Crystal, Symmetry, System, Functional, Remark, Calculated widest gap near the Fermi level [eV], Calculated gap between filled and empty levels [eV], experiment
ScInGaAlO₆, R3, -, HSE03, -, 4.532, 4.532, -
La₂O₃, P3̄m1, under -1% of biaxial strain in the (0001) plane, HSE06 hybrid DFT, -, 5.415, 5.415, unstrained La2O3 (P-3m1): band gap = 5.34 eV (optical spectra)
MnPS₃, C2/m, "vanadium-on-Mn substitution, 1 in 6", TPSS, -, 1.238, 1.238, undoped MnPS3 (C2/m): band gap = 3.0 eV
GeSi₂N₄, Pm, "neutral Ge antisite on the Si site (site 2 of 4), 28-atom cell", HSE06@PBE, -, 5.177, 5.177, -
ordered Zr₀.₅Ti₀.₅O₂, Pmma, "vanadium-on-Ti substitution, 1 in 8", DFT (PBEsol), "doubtful: the moment doesn't fit the electron count, so bands are partly filled on this k-mesh", 1.794, 0.000, "undoped Zr0.5Ti0.5O2 (alloy, Pbcn): band gap = 3.65 eV (diffuse reflectance at room temperature)"
Sr₂MgH₆, P3̄m1, -, SCAN, -, 3.296, 3.296, -
W4Se5Te3, Pm, "neutral Se vacancy (site 1 of 5), 24-atom cell", PBE0, -, 1.639, 1.639, -
BN, -, "Al substituting for B in a sheet, 1 in 16", r²SCAN+rVV10, -, 4.331, 4.331, -
HfZrSi2O8, I-4m2, "Bi substituting for Si (site 1 of 2), 1 in 6", RPBE, -, 2.657, 0.566, -
TiGeO₄, Cmmm, "In-on-Ge substitution, 1 in 4", r2SCAN meta-GGA, -, 1.990, 0.000, -
BiOBr, -, sheet, DFT (PBE), -, 2.360, 2.360, -
4H-ZnS, P6₃mc, "neutral S monovacancy (site 2 of 2), 32-atom cell", DFT (PBEsol), -, 1.626, 1.626, "undoped ZnS (4H, P63mc): band gap = 3.85 eV"
NbS₂Cl₂, C2/m, -, HSE06@PBE, -, 2.126, 2.126, "band gap = 1.89 eV (single crystal, 298 K, indirect, optical absorption)"
Ge₂As₂Te₅, P3̄m1, "neutral As monovacancy, 36-atom cell", r2SCAN meta-GGA, -, 0.368, 0.000, -
BaSb2O6, P-31m, "neutral Sb vacancy, 27-atom cell", DFT (PBE), -, 2.146, 0.469, -
ordered GeSb₂Se₁.₅Te₂.₅, -, 2D sheet, HSE06@PBE, -, 1.017, 1.017, -